Compound; Space group; System; measured; Theory; Result
famatinite Cu3SbS4; I-42m; Sn substituting for Sb, 1 in 4; -; DFT (PBEsol); "unit cell dimension a 5.339 Å; c lattice constant 10.67 Å; mean dopant-site bond length (CN = 4) 2.436 Å; change in average atomic volume -0.338 %"
tetragonal manganese cadmium silicide Mn2CdSi; #123; In_Si center, doped with 25% indium; -; DFT (PBEsol); "unit cell dimension a 2.820 Å; c lattice constant 7.081 Å; mean dopant-site bond length (CN = 12) 2.686 Å; change in average atomic volume 5.223 %"
hafnium zirconium sulfide Hf3ZrS8; -; two-dimensional structure; -; r2SCAN meta-GGA; "unit cell dimension a 3.652 Å; cell parameter along the b axis 12.65 Å; average nearest-neighbour interatomic distance 2.542 Å; thickness between the outermost atoms 2.874 Å; avg. distance from S to its 3 NNs 2.548 Å"
orthorhombic cadmium zinc oxide CdZn2O3; #44; In_Zn center, site fraction 1/10; -; DFT (PBEsol); "unit cell dimension a 3.330 Å; cell parameter along the b axis 10.10 Å; c lattice constant 4.764 Å; mean dopant-site bond length (CN = 4) 2.083 Å; change in average atomic volume 2.488 %"
hexagonal hafnium nickel antimonide HfNi2Sb; #194; -; -; r2SCAN meta-GGA; "unit cell dimension a 4.174 Å; c lattice constant 8.224 Å"
rock-salt InP; -; -; InP (F-43m): density = 4.787 g/cm³ (300 K); DFT (PBE); "unit cell dimension a 5.528 Å; mass per unit volume 5.733 g/cm³; average nearest-neighbour interatomic distance 2.764 Å; shortest interatomic contact 2.764 Å"
hexagonal WRh3 intermetallic; #194; -; a = 5.453, c = 4.35 Å (ε', D019 Ni3Sn-type); DFT (PBE); "unit cell dimension a 5.505 Å; c lattice constant 4.375 Å; mass per unit volume 14.25 g/cm³; average nearest-neighbour interatomic distance 2.703 Å; shortest interatomic contact 2.703 Å"
trigonal platinum sulfide PtS2; #164; at a (0001) biaxial strain of -0.8%; unstrained PtS2 (CdI2 type (C6), P-3m1): a = 3.54, c = 5.02 Å; PBE+D3(BJ); "unit cell dimension a 3.555 Å; c lattice constant 4.829 Å"
As1 Ge1 Se1; -; Ga_Ge center (site 2 of 2) in a sheet, site fraction 1/8; -; DFT (PBEsol); "unit cell dimension a 5.038 Å; cell parameter along the b axis 10.19 Å; thickness between the outermost atoms 3.554 Å; mean dopant-site bond length (CN = 4) 2.463 Å; relative variation of the area per atom 0.183 %"
Mn2P2As3Cl3; P31m; -; -; rev-vdW-DF2; "unit cell dimension a 6.635 Å; c lattice constant 5.533 Å; mass per unit volume 3.959 g/cm³; average nearest-neighbour interatomic distance 2.420 Å; average layer spacing d_avg 5.533 Å"
InGaPAs; R3m; Zn substituting for Ga, 1 in 7; -; DFT (PBEsol); "unit cell dimension a 4.038 Å; c lattice constant 20.27 Å; mean dopant-site bond length (CN = 4) 2.426 Å; change in average atomic volume -0.872 %"
orthorhombic tungsten molybdenum oxide WMoO6; #26; -; -; rVV10; "unit cell dimension a 3.746 Å; cell parameter along the b axis 3.875 Å; c lattice constant 14.19 Å; mass per unit volume 6.060 g/cm³; average nearest-neighbour interatomic distance 1.791 Å; average layer spacing d_avg 7.094 Å"
TiWO5; Pmc21; -; -; DFT (PBE); "unit cell dimension a 3.493 Å; cell parameter along the b axis 5.572 Å; c lattice constant 11.93 Å"
CdZnSeTe; P3m1; -; -; DFT (PBE); "unit cell dimension a 4.353 Å; c lattice constant 14.38 Å"
cadmium bromide CdBr2; -; two-dimensional structure; -; DFT (PBE); "unit cell dimension a 4.058 Å; thickness between the outermost atoms 3.135 Å"
MgZnSSe; P3m1; -; -; DFT (PBE); "unit cell dimension a 4.033 Å; c lattice constant 6.640 Å; mass per unit volume 3.563 g/cm³; average nearest-neighbour interatomic distance 2.454 Å; shortest interatomic contact 2.434 Å"
rhombohedral tantalum sulfide TaS2; #166; -; TaS2 (hexagonal, P63/mmc): density = 6.86 g/cm³; PBE+D3(BJ); "unit cell dimension a 3.330 Å; c lattice constant 17.81 Å; mass per unit volume 7.141 g/cm³; average nearest-neighbour interatomic distance 2.467 Å; average layer spacing d_avg 5.936 Å"
monoclinic copper phosphide CuP2; #14; -; a = 5.8, b = 4.806, c = 7.526 Å (X-ray diffraction, on the paper's own axes), density = 4.2 g/cm³; DFT (PBE); "unit cell dimension a 5.812 Å; cell parameter along the b axis 4.832 Å; c lattice constant 7.551 Å; mass per unit volume 4.258 g/cm³; average nearest-neighbour interatomic distance 2.230 Å; conventional unit-cell parameter β 112.6 degrees"
WMo2 intermetallic; -; (110) thin film, roughly 9 angstroms thick; -; DFT (PBEsol); "unit cell dimension a 4.435 Å; cell parameter along the b axis 9.417 Å; average nearest-neighbour interatomic distance 2.649 Å; thickness between the outermost atoms 6.529 Å"
rhombohedral Li1 Na1 Nb1 O6 Ta1; #146; Ni_Li center, site fraction 1/4; -; DFT (PBEsol); "unit cell dimension a 5.273 Å; c lattice constant 14.73 Å; mean dopant-site bond length (CN = 6) 2.173 Å; change in average atomic volume -1.074 %"
NaTl-type LiZn; -; -; a = 6.222 Å (NaTl type (B32)); DFT (PBE); "unit cell dimension a 6.167 Å; mass per unit volume 4.097 g/cm³; average nearest-neighbour interatomic distance 2.670 Å; shortest interatomic contact 2.670 Å"
Sc3Al2N5; C2/m; -; -; DFT (PBEsol); "unit cell dimension a 10.15 Å; cell parameter along the b axis 3.065 Å; c lattice constant 7.482 Å"
tetragonal zinc cobalt sulfide ZnCo2S4; #141; Li_Zn center, site fraction 1/4; -; DFT (PBEsol); "unit cell dimension a 6.710 Å; c lattice constant 9.492 Å; mean dopant-site bond length (CN = 4) 2.335 Å; change in average atomic volume 0.114 %"
sylvanite AuAgTe4; -; -; b = 4.478 Å (X-ray structure refinement, on the paper's own axes); DFT (PBEsol); "unit cell dimension a 8.848 Å; cell parameter along the b axis 4.365 Å; c lattice constant 10.10 Å"
rhombohedral sodium chromium selenide NaCrSe2; #166; Ti_Cr center, site fraction 1/7; -; DFT (PBE); "unit cell dimension a 3.788 Å; c lattice constant 20.53 Å; mean dopant-site bond length (CN = 6) 2.629 Å; change in average atomic volume 0.786 %"
monoclinic C7 Ge1 Si8; #6; N_C center (site 1 of 7), doped with 14.3% nitrogen; -; DFT (PBEsol); "unit cell dimension a 5.544 Å; cell parameter along the b axis 3.125 Å; c lattice constant 10.36 Å; mean dopant-site bond length (CN = 4) 1.917 Å; change in average atomic volume -1.211 %"
orthorhombic Cd2 Hg2 S3 Se1; #25; -; -; DFT (PBE); "unit cell dimension a 4.271 Å; cell parameter along the b axis 8.544 Å; c lattice constant 6.016 Å; mass per unit volume 6.060 g/cm³; average nearest-neighbour interatomic distance 2.592 Å; avg. distance from Cd to its 4 NNs 2.601 Å"
rhombohedral Ge3 Si5; #160; -; -; DFT (PBE); "unit cell dimension a 3.946 Å; c lattice constant 38.59 Å"
monoclinic CoNiCuAl3 intermetallic; #5; Ge_Ni center, site fraction 1/4; -; DFT (PBEsol); "unit cell dimension a 4.102 Å; cell parameter along the b axis 12.32 Å; c lattice constant 2.910 Å; mean dopant-site bond length (CN = 8) 2.632 Å; change in average atomic volume 2.747 %"
trigonal gallium aluminum nitride GaAl2N3; #156; -; -; DFT (PBEsol); "unit cell dimension a 3.135 Å; c lattice constant 15.18 Å"
MgAgAs-type TiPtGe; -; -; a = 5.935 Å (powder, diffraction); DFT (PBE); unit cell dimension a 5.987 Å
orthorhombic Li7Sn2 intermetallic; #65; Cd_Sn center (next to 14 Li), site fraction 1/8; -; DFT (PBEsol); "unit cell dimension a 9.782 Å; cell parameter along the b axis 13.73 Å; c lattice constant 4.642 Å; mean dopant-site bond length (CN = 14) 3.054 Å; change in average atomic volume 0.424 %"